formula	space group	system	functional	Gibbs free energy relative to the stable Pourbaix phases at 0 V and pH 7 [eV per atom]	mole fraction of constituent elements other than O and H leached or evolved as gas at 0 V, pH 7 [%]	volume of O-bearing solid corrosion products normalized to the volume of material consumed (pH 7, 0 V)
LiSr₂Zn	Amm2, orthorhombic	pH: 7	a Pourbaix diagram (r²SCAN, with tabulated energies of ions and oxides)	3.61	100	0.0